rosiaite-type MnO6Sb2
functional: N12
mean atomic volume: 11.9 Å³/atom
experimental value: volume 12.16 Å³/atom (298 K, diffraction)

Al5Rh2Ti (P2/m)
functional: MACE-MPA-0 (machine-learned potential)
mean atomic volume: 14.7 Å³/atom

AuGa2Pd (P4/mmm)
functional: WC
mean atomic volume: 15.5 Å³/atom

Ag2Bi3In (Amm2)
functional: r²SCAN
mean atomic volume: 26.6 Å³/atom

F5I (Cmc21), under an applied pressure of 4 GPa
functional: PET-OMAD-S+D3(BJ) (machine-learned potential)
mean atomic volume: 13.8 Å³/atom
experimental value: F5I (C2/c) at ambient pressure: volume 15.91 Å³/atom (diffraction)

C4O2Se4 (P21/c)
functional: r2SCAN+D3(BJ)
mean atomic volume: 19.0 Å³/atom

AlAuGeSe4 (I-4)
functional: r²SCAN
mean atomic volume: 25.0 Å³/atom

PtSe2TaTe2 (P-3m1)
functional: r2SCAN+rVV10
mean atomic volume: 24.5 Å³/atom

Ag3AsO3 (R3c)
functional: r²SCAN
mean atomic volume: 14.2 Å³/atom

BaBi2MnO8 (C2/m)
functional: MACE-MPA-0 (machine-learned potential)
mean atomic volume: 17.1 Å³/atom

Kr (Fm-3m)
functional: rVV10
mean atomic volume: 42.2 Å³/atom

CMgTi2 (R3m)
functional: SevenNet-0 (machine-learned potential)
mean atomic volume: 15.4 Å³/atom

NbMoCo (Cm), at 2.5 GPa
functional: r2SCAN+rVV10
mean atomic volume: 14.4 Å³/atom

CdClI (P21/m), +1.2% [001] uniaxial strain
functional: rev-vdW-DF2
mean atomic volume: 31.8 Å³/atom

SiGe5O12 (Cm), at 3 GPa
functional: PET-MAD-S 1.6 (machine-learned potential)
mean atomic volume: 13.3 Å³/atom

Sc2C (P-3m1)
functional: HSE
mean atomic volume: 18.0 Å³/atom

Ge2LaNiRu (I-4m2)
functional: MACE-MPA-0 (machine-learned potential)
mean atomic volume: 18.3 Å³/atom

HfNbS6Sn (Cm)
functional: rev-vdW-DF2
mean atomic volume: 21.6 Å³/atom

AsCuLiRb (P21/m), +1% biaxial strain parallel to (001)
functional: HSE
mean atomic volume: 26.3 Å³/atom

Fe5Mn2Pd (P4mm)
functional: GGA-PBEsol
mean atomic volume: 11.5 Å³/atom

C8H18N2O4 (C2/m)
functional: MACE-MPA-0+D3(BJ) (machine-learned potential)
mean atomic volume: 8.5 Å³/atom
experimental value: volume 8.38 Å³/atom (298 K, diffraction)

AsSc4Te4 (I4/m)
functional: r²SCAN
mean atomic volume: 27.0 Å³/atom

F2Na4SrTe2 (P4/mmm), under an applied pressure of 1 GPa
functional: rev-vdW-DF2
mean atomic volume: 27.8 Å³/atom

vacancy-ordered double perovskite Br6Rb2Se, under an applied pressure of 8 GPa
functional: PET-OMAD-S (machine-learned potential)
mean atomic volume: 24.9 Å³/atom